Relaxed structures from a DFT study of Ag on Y's site in Y3Al5O12 (Ia-3d)

They can include metastable forms and reference structures, such as a clean host or a free molecule. Learned potentials proposed many of the starting structures, and made any amorphous part.

A periodic cell (AgAl20O48Y11, charge -2), relaxed in r2SCAN with forces of up to 0.11 eV/Å left:
80
Lattice="6.0052 6.0052 -6.0052 6.0052 6.0052 6.0052 6.0052 -6.0052 -6.0052" pbc="T T T"
O 11.526 0.667 -10.31
Al 9.008 -3.001 -9.001
Al 10.565 -0.001 -9.011
O 13.241 2.572 -8.627
O 9.386 1.212 -8.422
Al 12.009 3.028 -7.5
O 8.408 3.344 -7.234
O 7.806 -0.371 -6.623
O 6.616 -4.21 -6.4
O 11.398 1.799 -6.381
O 12.613 4.228 -6.349
Al 9.023 -1.507 -6.022
Y 9.019 1.494 -6.01
Al 9.013 4.493 -6.033
Y 15.023 4.511 -6.006
Al 6.012 6.006 -5.998
O 6.608 1.776 -5.667
O 7.781 5.621 -5.576
O 10.218 -0.372 -5.384
O 13.81 6.375 -5.393
O 8.402 -2.611 -4.801
O 14.413 2.66 -4.784
O 9.625 3.374 -4.805
Y 6.025 -3.058 -4.484
Al 6.005 2.976 -4.517
Y 12.002 3.004 -4.501
O 6.385 -0.581 -4.219
O 12.356 0.62 -4.204
O 11.635 5.417 -4.219
O 9.494 7.303 -3.673
O 8.665 1.197 -3.628
O 15.392 4.791 -3.595
O 4.774 2.394 -3.385
O 7.235 3.434 -3.388
O 13.216 8.392 -3.375
Y 4.506 -0.001 -3.005
Al 7.523 0 -3.005
Y 10.51 -0.001 -3.006
Al 9.004 3.011 -3.001
Ag 7.506 6.003 -3.004
Al 10.455 6.004 -3.006
Y 13.514 6.005 -3.006
Al 9.004 8.997 -3.01
O 4.774 -2.395 -2.627
O 10.804 2.377 -2.634
O 13.215 3.618 -2.637
O 8.665 -1.197 -2.383
O 2.626 1.213 -2.426
O 9.496 4.704 -2.337
O 6.385 0.581 -1.792
O 11.634 6.592 -1.792
O 5.519 5.336 -1.705
Al 12 3.016 -1.5
Y 6.024 3.054 -1.526
Y 12.002 9.005 -1.511
O 8.401 2.609 -1.209
O 3.58 3.336 -1.214
O 9.625 8.635 -1.205
O 4.236 -0.378 -0.611
O 10.219 0.371 -0.626
O 7.781 6.387 -0.437
O 11.435 4.211 -0.337
Y 8.991 4.524 -0.057
Al 6.008 0.01 -0.001
Al 9.023 1.505 0.012
Al 6.012 6.002 -0.014
Al 12.013 5.994 -0.005
Al 9.012 7.515 0.022
Y 2.985 1.48 0.051
O 5.43 1.792 0.332
O 6.616 4.208 0.389
O 11.398 10.21 0.369
O 10.241 6.382 0.605
O 9.586 2.667 1.207
Al 5.995 2.988 1.494
O 8.631 4.79 2.42
O 4.799 3.626 2.628
Al 9.008 2.999 2.99
Al 7.493 6.004 2.999
O 6.351 5.383 4.196

A periodic cell (AgAl20O48Y11), relaxed in r2SCAN:
80
Lattice="6.0052 6.0052 -6.0052 6.0052 6.0052 6.0052 6.0052 -6.0052 -6.0052" pbc="T T T"
O 11.702 0.663 -10.239
Al 10.577 0.02 -9.047
Al 9.018 2.996 -9.011
O 13.228 2.56 -8.61
O 9.418 1.198 -8.413
Al 11.986 3.044 -7.485
O 8.417 3.337 -7.238
O 7.798 -0.381 -6.615
O 6.61 -4.201 -6.4
O 11.416 1.791 -6.379
O 12.609 4.235 -6.343
Al 9.025 -1.515 -6.023
Y 9.016 1.494 -6.011
Al 9.021 4.487 -6.036
Y 15.026 4.511 -5.997
Al 6.045 5.99 -6.012
Al 12.001 6.004 -5.995
O 6.606 1.77 -5.673
O 7.797 5.625 -5.58
O 10.262 -0.382 -5.471
O 13.8 6.373 -5.383
O 8.433 -2.645 -4.797
O 14.425 2.665 -4.773
O 9.622 3.374 -4.8
Y 6.032 -2.994 -4.503
Al 6.002 2.971 -4.522
Y 12.007 3.011 -4.501
O 6.394 -0.604 -4.219
O 12.362 0.623 -4.189
O 11.604 5.408 -4.202
O 8.677 1.182 -3.637
O 15.43 4.806 -3.598
O 9.21 7.131 -3.569
O 4.779 2.377 -3.387
O 7.226 3.424 -3.387
O 13.231 8.399 -3.383
Al 8.978 -2.967 -2.976
Y 4.51 -0.003 -3.006
Al 7.519 0.006 -3.006
Y 10.514 0.014 -2.987
Al 3.023 3.014 -3.004
Al 8.976 2.994 -3.021
Al 10.455 5.965 -2.983
Y 13.518 6.007 -3.002
Ag 7.515 6.166 -2.846
O 4.78 -2.386 -2.636
O 10.781 2.431 -2.631
O 13.233 3.625 -2.637
O 8.666 -1.186 -2.378
O 2.628 1.219 -2.4
O 9.32 4.775 -2.345
O 5.82 5.437 -1.881
O 6.392 0.603 -1.784
O 11.611 6.598 -1.806
Y 6.057 2.965 -1.534
Al 12.01 3.024 -1.507
Y 12.014 9.003 -1.508
O 8.414 2.609 -1.2
O 3.646 3.388 -1.24
O 9.614 8.634 -1.21
O 4.238 -0.382 -0.625
O 10.245 0.373 -0.575
O 11.401 4.229 -0.374
O 7.801 6.401 -0.438
Y 2.963 1.471 -0.038
Al 9.02 1.497 0.02
Y 8.991 4.502 0.009
Al 6.045 6.03 0.034
Al 12.012 6.002 -0.007
Al 9.044 7.527 0.043
O 5.374 1.763 0.385
O 6.592 4.21 0.356
O 11.406 10.214 0.37
O 10.245 6.37 0.617
O 9.629 2.63 1.225
Al 6 2.985 1.488
O 8.631 4.79 2.398
O 4.762 3.54 2.621
Al 7.505 6.002 3.009
O 6.348 5.373 4.186

A periodic cell (AgAl20O48Y11, atomic moments summing to 1.8 μB), relaxed in r2SCAN with forces of up to 0.10 eV/Å left:
80
Lattice="6.0052 6.0052 -6.0052 6.0052 6.0052 6.0052 6.0052 -6.0052 -6.0052" pbc="T T T"
O 11.682 0.645 -10.213
Al 10.553 -0.001 -9.011
Al 9.018 2.996 -9.011
O 13.241 2.519 -8.621
O 9.401 1.203 -8.409
Al 11.999 3.018 -7.495
O 8.414 3.352 -7.23
O 7.792 -0.37 -6.621
O 6.607 -4.21 -6.385
O 11.401 1.786 -6.38
O 12.605 4.226 -6.356
Al 9.011 -1.503 -6.023
Y 9.01 1.497 -6.011
Al 9.022 4.488 -6.021
Y 15.014 4.507 -6.004
Al 12.004 6.005 -6.002
O 6.6 1.778 -5.66
O 7.778 5.614 -5.511
O 10.238 -0.377 -5.433
O 13.797 6.373 -5.395
O 8.411 -2.624 -4.801
O 14.42 2.652 -4.786
O 9.62 3.374 -4.791
Y 6.033 -2.995 -4.495
Al 5.994 2.985 -4.521
Y 12.011 3.005 -4.504
O 6.382 -0.601 -4.223
O 12.369 0.612 -4.207
O 11.62 5.403 -4.209
O 8.659 1.196 -3.624
O 15.407 4.8 -3.607
O 9.338 7.207 -3.65
O 4.785 2.39 -3.38
O 7.235 3.485 -3.395
O 13.229 8.395 -3.373
Al 8.992 -2.994 -2.998
Y 4.507 -0.001 -3.005
Al 7.511 -0.001 -3.006
Y 10.509 0 -3.006
Al 3.012 3.007 -3.006
Al 8.991 2.993 -3.014
Ag 7.514 6.005 -3.006
Al 10.47 6.004 -3.006
Y 13.515 6.005 -3.006
O 4.785 -2.392 -2.631
O 10.784 2.426 -2.63
O 13.229 3.614 -2.638
O 8.659 -1.197 -2.388
O 2.63 1.216 -2.405
O 9.339 4.801 -2.361
O 6.382 0.6 -1.789
O 5.678 5.358 -1.804
O 11.62 6.605 -1.802
Y 6.033 2.993 -1.515
Al 12.011 3.015 -1.503
Y 12.011 9.003 -1.508
O 8.41 2.622 -1.21
O 3.617 3.375 -1.228
O 9.62 8.635 -1.22
O 4.222 -0.373 -0.612
O 10.238 0.376 -0.578
O 7.778 6.395 -0.501
O 11.399 4.226 -0.377
Al 0.015 -0.007 -0.007
Y 2.98 1.494 -0.012
Al 9.011 1.502 0.012
Y 8.984 4.51 0.006
Al 6.021 6.011 0
Al 12.004 6.003 -0.009
Al 9.021 7.521 0.01
O 5.393 1.777 0.371
O 6.607 4.209 0.375
O 11.401 10.222 0.369
O 10.227 6.376 0.606
O 9.622 2.629 1.222
Al 6.006 2.989 1.497
O 8.635 4.787 2.399
O 4.778 3.578 2.624
Al 7.507 6.004 2.999
O 6.363 5.391 4.201

A periodic cell (AgAl20O48Y11, charge +2), relaxed in r2SCAN with forces of up to 0.14 eV/Å left:
80
Lattice="6.0052 6.0052 -6.0052 6.0052 6.0052 6.0052 6.0052 -6.0052 -6.0052" pbc="T T T"
O 11.657 0.635 -10.278
Al 10.563 0.017 -9.05
O 13.213 2.552 -8.616
O 9.415 1.206 -8.423
Al 11.965 3.028 -7.487
O 8.432 3.321 -7.22
O 7.799 -0.375 -6.617
O 6.685 -4.305 -6.355
O 11.434 1.759 -6.39
O 12.552 4.233 -6.343
Al 9.016 -1.494 -5.999
Y 9.02 1.455 -6.037
Al 9.105 4.352 -5.981
Y 14.947 4.524 -6.046
Al 11.97 6.001 -5.967
O 6.58 1.787 -5.69
O 10.255 -0.374 -5.433
O 13.757 6.396 -5.409
O 7.68 5.003 -5.044
O 8.42 -2.643 -4.798
O 14.473 2.669 -4.779
O 9.775 3.27 -4.788
Al 5.909 3.026 -4.659
Y 6.005 -3.009 -4.496
Y 12.079 2.965 -4.486
O 6.389 -0.593 -4.216
O 12.38 0.604 -4.173
O 11.605 5.418 -4.206
O 7.342 3.943 -4.003
O 8.601 1.281 -3.594
O 15.419 4.806 -3.593
O 9.186 7.128 -3.577
O 4.91 2.47 -3.353
O 13.219 8.4 -3.38
Al 8.967 -2.949 -2.985
Y 4.5 -0.029 -3.036
Al 7.487 0.035 -2.991
Y 10.51 0.009 -2.995
Al 3.044 3.044 -3.011
Al 9.169 2.993 -3.018
Al 10.457 5.966 -2.988
Y 13.511 6.005 -3.004
Ag 7.509 6.252 -2.759
O 4.765 -2.379 -2.638
O 10.856 2.364 -2.59
O 13.267 3.601 -2.614
O 8.64 -1.167 -2.401
O 2.685 1.246 -2.409
O 9.362 4.738 -2.371
O 5.829 5.432 -1.884
O 6.323 0.596 -1.762
O 11.603 6.594 -1.8
Y 6.018 2.951 -1.452
Al 12.078 2.971 -1.473
Y 11.997 8.98 -1.548
O 8.329 2.656 -1.304
O 3.659 3.388 -1.206
O 9.586 8.626 -1.246
O 10.161 0.415 -0.641
O 4.097 -0.348 -0.534
O 7.805 6.402 -0.455
O 11.442 4.184 -0.361
Y 2.992 1.554 -0.056
Al 11.847 -0.009 -0.013
Al 8.941 1.532 -0.034
Y 9.01 4.52 -0.009
Al 6.046 6.025 0.049
Al 12.018 5.992 -0.01
Al 9.055 7.53 0.022
O 11.248 10.231 0.268
O 5.35 1.8 0.381
O 6.595 4.213 0.356
O 10.249 6.374 0.621
O 9.576 2.645 1.179
Al 5.999 3.012 1.504
O 8.623 4.793 2.407
O 4.759 3.578 2.624
Al 9.001 2.997 2.988
Al 7.529 6.021 3.036
O 6.413 5.418 4.281

A periodic cell (AgAl20O48Y11, charge +2, atomic moments summing to 1.8 μB), relaxed in r2SCAN with forces of up to 0.23 eV/Å left:
80
Lattice="6.0052 6.0052 -6.0052 6.0052 6.0052 6.0052 6.0052 -6.0052 -6.0052" pbc="T T T"
O 11.789 0.647 -10.146
Al 10.555 -0.001 -9.011
Al 9.026 2.988 -9.009
O 13.249 2.513 -8.602
O 9.418 1.195 -8.403
Al 11.975 3.02 -7.479
O 8.42 3.343 -7.233
O 7.784 -0.371 -6.616
O 6.601 -4.214 -6.375
O 11.406 1.77 -6.379
O 12.598 4.228 -6.357
Al 9.006 -1.502 -6.018
Y 9.001 1.491 -6.021
Al 9.042 4.473 -6.034
Y 15.007 4.511 -5.996
Al 11.997 6.004 -5.998
O 6.592 1.776 -5.659
O 7.763 5.592 -5.532
O 10.244 -0.377 -5.445
O 13.79 6.375 -5.401
O 8.418 -2.639 -4.793
O 14.425 2.66 -4.783
O 9.614 3.379 -4.779
Y 6.026 -2.954 -4.521
Al 5.97 2.984 -4.537
Y 12.024 3.019 -4.496
O 6.378 -0.611 -4.226
O 12.385 0.606 -4.204
O 11.603 5.394 -4.205
O 9.228 7.134 -3.652
O 8.647 1.199 -3.623
O 15.423 4.808 -3.614
O 4.798 2.39 -3.371
O 7.246 3.49 -3.415
O 13.238 8.396 -3.378
Al 9.003 -2.973 -2.994
Y 4.507 0 -3.006
Al 7.497 -0.001 -3.006
Y 10.499 0 -3.005
Al 3.02 3.016 -3.007
Al 9.005 2.973 -3.016
Ag 7.508 6.009 -3.001
Al 10.469 6.003 -3.005
Y 13.51 6.004 -3.005
O 4.798 -2.392 -2.64
O 10.781 2.441 -2.632
O 13.238 3.613 -2.633
O 8.647 -1.2 -2.389
O 2.637 1.223 -2.4
O 9.231 4.871 -2.358
O 5.787 5.358 -1.873
O 6.379 0.609 -1.786
O 11.602 6.614 -1.807
Y 6.025 2.952 -1.494
Al 12.014 3.017 -1.502
Y 12.023 8.99 -1.514
O 8.417 2.637 -1.218
O 3.636 3.395 -1.23
O 9.613 8.63 -1.232
O 4.214 -0.367 -0.619
O 10.243 0.375 -0.566
O 7.764 6.416 -0.48
O 11.376 4.232 -0.395
Y 2.984 1.505 -0.054
Al 9.006 1.501 0.007
Y 8.99 4.5 0.048
Al 6.01 6.009 0.025
Al 11.997 6.004 -0.014
Al 9.042 7.536 0.022
O 5.371 1.772 0.389
O 6.601 4.212 0.363
O 11.405 10.238 0.369
O 10.219 6.371 0.614
O 9.641 2.609 1.225
Al 6.009 2.988 1.497
O 8.643 4.78 2.394
O 4.774 3.562 2.627
Al 7.531 6.004 2.999
O 6.381 5.397 4.199
Al 6.009 6 5.976

A periodic cell (AgAl20O48Y11, charge +4), relaxed in r2SCAN with forces of up to 0.33 eV/Å left:
80
Lattice="6.0052 6.0052 -6.0052 6.0052 6.0052 6.0052 6.0052 -6.0052 -6.0052" pbc="T T T"
O 11.72 0.651 -10.209
Al 10.495 0.011 -9.069
Al 9.008 -2.976 -8.976
O 13.185 2.433 -8.572
O 9.383 1.197 -8.423
Al 11.896 3.035 -7.459
O 8.429 3.327 -7.231
O 7.771 -0.403 -6.619
O 6.617 -4.21 -6.372
O 11.379 1.771 -6.362
O 12.605 4.203 -6.363
Al 8.995 -1.527 -6.003
Al 11.97 -0.001 -5.967
Y 8.984 1.468 -6.03
Al 9.001 4.462 -5.996
Y 14.973 4.526 -6.034
Al 11.987 5.98 -5.998
O 6.593 1.753 -5.696
O 7.763 5.597 -5.553
O 10.226 -0.393 -5.419
O 13.772 6.373 -5.408
O 8.398 -2.667 -4.777
O 14.48 2.648 -4.786
Al 5.567 2.76 -4.776
O 9.553 3.337 -4.725
Y 6.003 -2.951 -4.556
Y 12.074 2.982 -4.505
O 12.434 0.587 -4.26
O 6.344 -0.62 -4.239
O 11.585 5.384 -4.226
O 8.602 1.203 -3.608
O 15.406 4.782 -3.629
O 9.157 7.149 -3.526
O 13.234 8.396 -3.409
O 4.871 2.414 -3.284
Al 9.026 -2.958 -3.008
Y 4.492 -0.058 -2.951
Y 10.521 -0.066 -3.024
Al 7.473 -0.022 -3.019
Al 9.208 2.79 -2.978
Al 10.474 6.031 -3.049
Y 13.499 5.99 -3.012
Al 15.013 8.977 -3.009
O 8.011 4.57 -2.902
O 4.779 -2.401 -2.666
Ag 7.358 6.436 -2.721
O 10.886 2.297 -2.644
O 13.241 3.615 -2.642
O 8.614 -1.23 -2.42
O 2.654 1.224 -2.406
O 9.384 4.684 -2.336
O 5.719 5.488 -1.858
O 6.373 0.594 -1.779
O 11.58 6.593 -1.821
Y 12.084 9.036 -1.58
Al 12.048 2.993 -1.507
Y 6.046 2.899 -1.45
O 8.424 2.599 -1.272
O 3.655 3.39 -1.22
O 9.613 8.646 -1.246
O 4.221 -0.415 -0.602
O 10.244 0.358 -0.571
O 7.781 6.409 -0.619
O 11.335 4.216 -0.432
Y 2.939 1.451 -0.048
Al 9.002 1.477 -0.004
Al 11.995 5.968 -0.045
Al 9.023 7.542 -0.025
Y 8.987 4.474 0.094
O 6.602 4.214 0.324
O 11.368 10.209 0.344
O 5.361 1.773 0.378
O 10.224 6.436 0.622
O 9.62 2.608 1.202
Al 6.009 2.993 1.478
O 8.636 4.77 2.381
O 4.78 3.562 2.606
Al 7.533 6.007 2.996
O 6.362 5.387 4.165
Al 6.038 5.986 5.965

A periodic cell (AgAl20O48Y11, charge -1, atomic moments summing to 0.9 μB), relaxed in r2SCAN with forces of up to 0.16 eV/Å left:
80
Lattice="6.0052 6.0052 -6.0052 6.0052 6.0052 6.0052 6.0052 -6.0052 -6.0052" pbc="T T T"
O 11.633 0.653 -10.263
Al 10.566 0.007 -9.03
O 13.234 2.561 -8.623
O 9.402 1.204 -8.414
Al 12.002 3.037 -7.497
O 8.416 3.342 -7.233
O 7.802 -0.373 -6.615
O 6.618 -4.207 -6.399
O 11.412 1.798 -6.381
O 12.613 4.23 -6.346
Al 9.022 -1.508 -6.02
Al 6.008 -0.006 -6.008
Y 9.019 1.496 -6.008
Al 9.015 4.496 -6.03
Y 15.03 4.513 -6.004
Al 6.031 5.998 -5.999
Al 12.007 6.009 -6
O 6.608 1.775 -5.666
O 7.788 5.624 -5.563
O 10.246 -0.376 -5.436
O 13.806 6.374 -5.389
O 8.418 -2.629 -4.802
O 14.422 2.663 -4.777
O 9.624 3.376 -4.803
Y 6.028 -3.032 -4.499
Al 6.009 2.978 -4.513
Y 12.005 3.005 -4.494
O 6.388 -0.597 -4.215
O 12.359 0.62 -4.194
O 11.627 5.41 -4.21
O 8.675 1.188 -3.632
O 15.407 4.799 -3.598
O 9.332 7.203 -3.616
O 4.782 2.386 -3.38
O 7.235 3.444 -3.384
O 13.227 8.398 -3.376
Al 3.011 -3.006 -3.009
Al 8.99 -2.995 -2.994
Y 4.506 -0.001 -3.005
Al 7.522 0.003 -3.005
Y 10.515 0.008 -2.994
Al 3.017 3.009 -2.999
Al 8.993 3.009 -3.01
Al 10.465 5.983 -2.995
Y 13.517 6.005 -3.002
Ag 7.514 6.109 -2.899
O 4.78 -2.389 -2.635
O 10.795 2.405 -2.632
O 13.228 3.62 -2.634
O 8.67 -1.192 -2.383
O 2.63 1.216 -2.405
O 9.396 4.751 -2.35
O 6.388 0.597 -1.789
O 5.693 5.393 -1.806
O 11.627 6.6 -1.799
Y 6.046 3.013 -1.531
Al 12.007 3.017 -1.501
Y 12.009 9.005 -1.506
O 8.406 2.61 -1.204
O 3.618 3.366 -1.224
O 9.616 8.632 -1.206
O 4.237 -0.378 -0.618
O 10.233 0.37 -0.598
O 11.42 4.22 -0.355
O 7.794 6.392 -0.442
Y 2.972 1.471 0.008
Al 9.022 1.501 0.013
Y 8.997 4.514 -0.029
Al 6.034 6.014 0.007
Al 9.028 7.517 0.035
O 5.4 1.778 0.362
O 6.607 4.206 0.373
O 11.405 10.21 0.373
O 10.245 6.375 0.614
O 9.609 2.648 1.217
Al 6.002 2.987 1.493
O 8.635 4.792 2.404
O 4.779 3.572 2.626
Al 7.503 6.004 3.005
O 6.35 5.376 4.19

A periodic cell (AgAl20O48Y11, charge +1, atomic moments summing to 0.9 μB), relaxed in r2SCAN with forces of up to 0.10 eV/Å left:
80
Lattice="6.0052 6.0052 -6.0052 6.0052 6.0052 6.0052 6.0052 -6.0052 -6.0052" pbc="T T T"
O 11.707 0.664 -10.229
Al 10.569 0.019 -9.049
Al 9.02 2.99 -9.01
O 13.236 2.508 -8.598
O 9.417 1.198 -8.41
Al 11.972 3.033 -7.479
O 8.42 3.34 -7.234
O 7.792 -0.384 -6.614
O 6.612 -4.206 -6.396
O 11.41 1.782 -6.374
O 12.604 4.231 -6.355
Al 9.017 -1.514 -6.018
Al 12.017 0.015 -5.973
Y 9.006 1.488 -6.013
Al 9.028 4.48 -6.029
Y 15.021 4.511 -5.993
Al 6.023 5.997 -6.004
Al 12.001 6.007 -5.996
O 6.599 1.768 -5.669
O 10.252 -0.384 -5.453
O 7.784 5.612 -5.543
O 13.796 6.37 -5.388
O 8.431 -2.65 -4.789
O 14.424 2.656 -4.78
O 9.62 3.373 -4.79
Y 6.027 -2.991 -4.516
Al 5.996 2.976 -4.526
Y 12.012 3.019 -4.499
O 6.385 -0.611 -4.224
O 12.391 0.608 -4.205
O 11.607 5.401 -4.207
O 8.669 1.181 -3.631
O 15.431 4.802 -3.604
O 9.225 7.141 -3.561
O 4.783 2.38 -3.384
O 7.229 3.44 -3.394
O 13.235 8.399 -3.384
Al 9.001 -2.96 -2.984
Y 4.513 -0.003 -3.006
Al 7.506 0.004 -3.009
Y 10.511 0.011 -2.987
Al 3.025 3.014 -3.005
Al 8.978 2.986 -3.022
Al 10.47 5.967 -2.986
Y 13.523 6.005 -3.003
Ag 7.535 6.21 -2.788
O 4.79 -2.393 -2.643
O 10.781 2.431 -2.633
O 13.237 3.619 -2.641
O 8.649 -1.197 -2.386
O 2.638 1.221 -2.396
O 9.301 4.797 -2.347
O 5.815 5.447 -1.874
O 6.386 0.606 -1.784
O 11.615 6.599 -1.804
Y 6.055 2.961 -1.533
Al 12.016 3.018 -1.511
Y 12.022 8.995 -1.511
O 8.414 2.614 -1.205
O 3.647 3.391 -1.235
O 9.618 8.637 -1.223
O 4.225 -0.375 -0.619
O 10.241 0.372 -0.583
O 7.786 6.425 -0.5
O 11.391 4.223 -0.384
Y 2.969 1.483 -0.047
Al 9.012 1.493 0.014
Y 8.994 4.485 0.024
Al 12.01 5.998 -0.011
Al 9.06 7.54 0.033
O 5.371 1.77 0.39
O 6.599 4.221 0.351
O 11.405 10.22 0.366
O 10.227 6.361 0.609
O 9.632 2.622 1.221
Al 6.009 2.993 1.488
O 8.641 4.784 2.394
O 4.774 3.561 2.622
Al 7.526 6.001 3.009
O 6.374 5.389 4.199

A periodic cell (AgAl20O48Y11, charge +1, atomic moments summing to 2.7 μB), relaxed in r2SCAN with forces of up to 0.22 eV/Å left:
80
Lattice="6.0052 6.0052 -6.0052 6.0052 6.0052 6.0052 6.0052 -6.0052 -6.0052" pbc="T T T"
O 11.67 0.648 -10.208
Al 10.534 -0.005 -9.006
Al 9.023 2.994 -9.006
O 13.257 2.419 -8.61
O 9.4 1.207 -8.403
Al 11.99 2.995 -7.484
O 8.423 3.36 -7.22
O 7.791 -0.369 -6.611
O 6.614 -4.216 -6.38
O 11.398 1.773 -6.37
O 12.61 4.211 -6.37
Al 9.004 -1.504 -6.008
Al 11.993 -0.008 -5.997
Y 8.999 1.498 -6.006
Al 9.026 4.492 -6.004
Y 15.016 4.509 -6.003
Al 12.008 6.004 -6.003
O 6.6 1.79 -5.643
O 7.772 5.618 -5.46
O 10.227 -0.375 -5.409
O 13.799 6.37 -5.401
O 8.406 -2.637 -4.787
O 14.424 2.644 -4.794
O 9.623 3.376 -4.78
Y 6.025 -2.983 -4.528
Al 5.998 3.011 -4.515
Y 12.02 3.008 -4.496
O 6.376 -0.602 -4.222
O 12.396 0.597 -4.225
O 11.633 5.393 -4.213
O 8.648 1.208 -3.611
O 15.404 4.796 -3.615
O 9.355 7.207 -3.638
O 4.803 2.399 -3.372
O 7.247 3.566 -3.387
O 13.239 8.4 -3.373
Y 4.507 0.002 -3.002
Al 7.506 -0.001 -3.006
Y 10.509 0 -3.001
Al 3.018 3.007 -3.003
Al 9.008 2.996 -3.008
Al 10.498 6.006 -3.006
Y 13.517 6.006 -3.001
Ag 7.51 6.067 -2.944
O 4.814 -2.407 -2.643
O 10.793 2.419 -2.633
O 13.236 3.609 -2.637
O 8.639 -1.223 -2.402
O 2.641 1.219 -2.404
O 9.359 4.808 -2.352
O 6.38 0.601 -1.787
O 5.669 5.372 -1.798
O 11.631 6.613 -1.795
Y 6.026 2.991 -1.505
Al 12.019 3.008 -1.504
Y 12.028 9.005 -1.506
O 8.408 2.631 -1.216
O 3.617 3.378 -1.216
O 9.627 8.638 -1.228
O 4.219 -0.371 -0.609
O 10.236 0.372 -0.586
O 7.766 6.407 -0.564
O 11.399 4.223 -0.382
Y 2.994 1.495 -0.017
Al 9.008 1.5 0.002
Y 9 4.487 0.019
Al 12.007 6.008 -0.007
Al 9.038 7.529 0
O 5.4 1.785 0.374
O 6.618 4.218 0.368
O 11.404 10.235 0.368
O 10.213 6.367 0.6
O 9.629 2.621 1.218
Al 6.018 2.997 1.499
O 8.651 4.782 2.401
O 4.796 3.593 2.629
Al 3.029 3.009 2.998
Al 7.524 6.003 3
O 6.383 5.403 4.207
Al 6.014 6.002 5.994

A periodic cell (AgAl20O48Y11, charge +3, atomic moments summing to 0.9 μB), relaxed in r2SCAN with forces of up to 0.18 eV/Å left:
80
Lattice="6.0052 6.0052 -6.0052 6.0052 6.0052 6.0052 6.0052 -6.0052 -6.0052" pbc="T T T"
O 11.701 0.635 -10.248
Al 10.558 0.015 -9.048
O 13.22 2.484 -8.588
O 9.418 1.206 -8.422
Al 11.937 3.02 -7.469
O 8.438 3.327 -7.219
O 7.793 -0.377 -6.615
O 6.678 -4.304 -6.352
O 11.421 1.749 -6.383
O 12.553 4.225 -6.35
Al 9.003 -1.5 -5.993
Al 12.01 0.008 -5.955
Y 9.002 1.464 -6.028
Al 9.105 4.354 -5.973
Y 14.951 4.529 -6.04
Al 11.97 6.001 -5.971
O 6.572 1.788 -5.684
O 10.239 -0.379 -5.419
O 13.754 6.393 -5.414
O 7.688 5.021 -5.02
O 8.408 -2.652 -4.786
O 14.471 2.663 -4.785
O 9.769 3.272 -4.778
Al 5.909 3.034 -4.656
Y 5.995 -2.99 -4.52
Y 12.075 2.972 -4.482
O 6.38 -0.599 -4.224
O 12.403 0.594 -4.198
O 11.601 5.41 -4.208
O 7.336 3.967 -3.99
O 8.602 1.271 -3.59
O 15.424 4.804 -3.6
O 9.2 7.147 -3.567
O 4.907 2.469 -3.356
O 13.225 8.401 -3.383
Al 9.007 -2.948 -2.996
Y 4.501 -0.025 -3.03
Al 7.479 0.032 -2.999
Y 10.511 0.006 -2.997
Al 3.043 3.041 -3.011
Al 9.155 2.986 -3.021
Al 10.463 5.968 -2.991
Y 13.512 6.004 -3.006
Ag 7.512 6.3 -2.71
O 4.783 -2.386 -2.648
O 10.848 2.372 -2.594
O 13.269 3.597 -2.617
O 8.616 -1.193 -2.411
O 2.683 1.243 -2.41
O 9.316 4.769 -2.372
O 5.818 5.442 -1.868
O 6.325 0.595 -1.765
O 11.602 6.594 -1.801
Y 6.017 2.938 -1.455
Al 12.077 2.968 -1.479
Y 12.017 8.986 -1.542
O 8.336 2.659 -1.304
O 9.597 8.635 -1.255
O 3.657 3.39 -1.203
O 10.169 0.411 -0.634
O 4.1 -0.351 -0.535
O 7.797 6.431 -0.519
O 11.428 4.184 -0.374
Y 2.993 1.551 -0.07
Al 11.86 -0.012 -0.02
Al 8.941 1.526 -0.038
Y 9.018 4.494 0.01
Al 12.015 5.994 -0.016
Al 9.082 7.548 0.016
O 6.606 4.225 0.348
O 11.256 10.239 0.269
O 5.352 1.803 0.383
O 10.23 6.363 0.615
O 9.591 2.632 1.178
Al 6.011 3.017 1.499
O 8.632 4.785 2.4
O 4.774 3.592 2.62
Al 9.004 2.989 2.989
Al 7.536 6.012 3.032
O 6.413 5.422 4.272
